Computed values

We ran Stillinger-Weber (force field) on Cd4HgTeSe4 (Cm) and found that its aggregate shear-wave velocity V$_S$ is 2.018 km/s and its Debye temperature from elastic wave velocities is 218.1 K.
We ran DFT (PBE) on the (001) surface of rock-salt NaCl (Fm-3m) (11.2 Å film) and found that its ionization potential is 6.7 eV. In the lab, NaCl (Fm-3m) shows an ionisation energy of 8.54 eV (photoelectric threshold).
When a (11$\bar{2}$0)-oriented surface of O3-NaCoO$_2$ (7.2 Å thick film) is calculated with PBE+U, the ionization potential is 3.5 eV.
When a neutral Fe vacancy in rhombohedral BiFeO3 (R3c) (30-atom cell) is calculated with DFT (PBE), the mean radial displacement of the defect's first coordination shell (positive outward) is 0.238 Å and the largest displacement magnitude among host-lattice atoms is 0.287 Å.
When monoclinic SiGeN$_2$O (P2$_1$) is calculated with DFT (PBE) (remark: doubtful: it includes the strain energy of another functional's geometry), the E$_f$ is -1.0 eV per atom.
When a neutral N monovacancy (next to 3 Ge and 1 Si) in rhombohedral Ge$_3$Si$_3$N$_8$ (R$\bar{3}$m) (supercell size: 28 atoms, reference: pure elements) is calculated with r2SCAN meta-GGA, the E$_f$ is 4.2 eV.
We ran rev-vdW-DF2 on Si-site Al in trigonal SnGe$_6$Si (P3m1) (1/4 substitution) (remark: doubtful: it includes the strain energy of another functional's geometry) and found that its energy of substitution is -0.2 eV.
When monoclinic WMoSTe$_3$ (Pm) is calculated with rev-vdW-DF2, the average bond length from S to its 3 closest atoms is 2.428 Å.
When F substituting for O (6-fold site) in hexagonal La2O3 (P-3m1) (under -1% of biaxial strain in the (0001) plane, 16.7% F) is calculated with DFT (PBEsol), the computed largest spacing between adjacent energy levels near the Fermi level is 3.738 eV and the computed ε(lowest unoccupied) − ε(highest occupied) is 0.000 eV. Experiment gives undoped La2O3 (P-3m1) a band gap of 5.4 eV (single crystal, optical absorption edge).
When cubic NaAg$_3$F$_4$ (Pm$\bar{3}$m) is calculated with DFT (PBEsol), the E$_f$ is -1.3 eV per atom.
We ran DFT (PBE) on tetragonal CuAgCl$_2$ (P$\bar{4}$m2) (remark: doubtful: the cell and its end members may not have kept one structure) and found that its formation energy referenced to the F$\bar{4}$3m phases of CuCl and AgCl is 5.237 meV per atom.
When the (0001) surface of corundum-type In2O3 (R-3c) (14.6 Å film) is calculated with DFT (PBEsol), the ionization potential is 6.4 eV. In the lab, In2O3 (Ia-3) shows an ionisation energy of 8.15 eV.
We ran rSCAN on rhombohedral Sc$_4$AlGa$_3$O$_{12}$ (R3) (remark: doubtful: it includes the strain energy of another functional's geometry) and found that its E$_f$ is -3.1 eV per atom.
When orthorhombic YScInN$_3$ (Pmmm) is calculated with DFT (PBEsol), the average bond length from Y to its 6 closest atoms is 2.361 Å.
We ran DFT (PBE) on a (11$\bar{2}$0)-oriented surface of hexagonal LaAgO$_2$ (P6$_3$/mmc) (5.8 Å thick film) and found that its electron affinity χ is 1.8 eV.
When a sheet of monoclinic Fe$_2$P$_2$S$_3$Se$_3$ (Cm) (2 monolayers) is calculated with DFT-LDA, the magnetic moment per atom is 0.8 μB per atom.
When trigonal Sn$_2$GeSTe$_2$ (P3m1) is calculated with MACE-MPA-0 (machine-learned potential), the G$_{VRH}$ is 10.53 GPa, the VRH Young's modulus is 27.63 GPa, the elastic constant C$_{11}$ is 59.05 GPa, the elastic constant C$_{12}$ is 21.90 GPa, the elastic constant C$_{13}$ is 19.92 GPa and the elastic constant C$_{33}$ is 20.07 GPa.
We ran r2SCAN+rVV10 on wurtzite HgTe (P63mc) (remark: doubtful: it includes the strain energy of another functional's geometry) and found that its E$_f$ is -0.1 eV per atom. In the lab, HgTe (cubic, F-43m) shows a formation enthalpy of -32.2 kJ/mol (298 K).
When a (11$\bar{2}$0)-oriented surface of rhombohedral GaAlO$_3$ (R$\bar{3}$) (4.9 Å thick film) is calculated with HSE06@PBE, the computed lowest direct bandgap is 3.809 eV. In experiments on GaAlO3 (alloy, R-3c), the band gap is 6.45 eV (film, XPS energy-loss onset).
We ran EAM (force field) on trigonal Fe$_2$PtNi$_9$ (P$\bar{3}$m1) and found that its lowest ω$_{opt}$(Γ) (< 0 if imaginary) is 85.13 1/cm.
We ran DFT (PBEsol) on a neutral P interstitial in wurtzite AlP (P63mc) (36-atom cell) (remark: doubtful) and found that its total magnetic moment per cell is 0.500 Bohr magnetons and its maximum local spin moment is 0.063 Bohr magnetons.
We ran DFT (PBE) on a (110)-oriented surface of cubic YRuBi (F$\bar{4}$3m) (7.1 Å thick film) and found that its mean nearest-neighbor separation is 2.760 Å, its extent of the slab's atomic coordinates along the surface normal is 4.694 Å and its minimum interatomic distance is 2.714 Å.
When the (010) surface of Sc2InAlN4 (C2/m) (7.9 Å film) is calculated with DFT (PBE), the surface formation energy is 2.1 J/m2.
When C-site B in hexagonal CrMoCN (P$\bar{6}$m2) (1/8 substitution) is calculated with DFT (PBEsol), the near-Fermi-level density of states (DOS, window half-width ≈ 0.4 eV) is 0.392 states/eV per atom.
When a (11$\bar{2}$0)-oriented surface of CuPt-ordered InGaAs$_2$ (R3m) (4.2 Å thick film) is calculated with PBEsol+D3, the electron affinity χ is 3.7 eV.
When Bi substituting for Sn in ZrSnSe4 (P-3m1) (1 in 4) is calculated with PBE+D3(BJ) (remark: doubtful: the moment doesn't fit the electron count, so bands are partly filled on this k-mesh), the total magnetic moment per cell is 0.550 Bohr magnetons and the maximum local spin moment is 0.048 Bohr magnetons.
We ran HSE06@PBE on orthorhombic Cd$_2$ZnSTe$_2$ (Imm2) and found that its computed energy band gap is 1.5 eV.
When a neutral W vacancy in WMo3N4 (P-3m1) (32-atom cell) is calculated with DFT (PBE) (remark: doubtful: the average over energy may be far from the value at the Fermi level itself, and can even change the other way), the near-Fermi-level density of states (DOS, window half-width ≈ 0.4 eV) is 0.399 states/eV per atom.
When trigonal InGaSb$_2$ (P3m1) is calculated with MACE-MPA-0 (machine-learned potential), the volume is 33 Å^3/atom.
When B2 ScCu is calculated with r2SCAN meta-GGA, the near-Fermi-level density of states (DOS, window half-width ≈ 0.4 eV) is 0.698 states/eV per atom, the G$_{VRH}$ is 43.30 GPa, the VRH Young's modulus is 112.9 GPa, the elastic constant C$_{11}$ is 141.4 GPa, the elastic constant C$_{12}$ is 73.22 GPa and the elastic constant C$_{44}$ is 50.83 GPa.
We ran PBE+rVV10L on a (010)-oriented surface of orthorhombic WMo (Cmmm) (9.0 Å thick film) (remark: doubtful: it includes the strain energy of another functional's geometry) and found that its surface formation energy is 3.5 J/m2.
We ran DFT (PBE) on Sn substituting for As in K3Li3PAs (R3m) (1 in 4) and found that its computed largest spacing between adjacent energy levels near the Fermi level is 0.498 eV and its computed ε(lowest unoccupied) − ε(highest occupied) is 0.000 eV.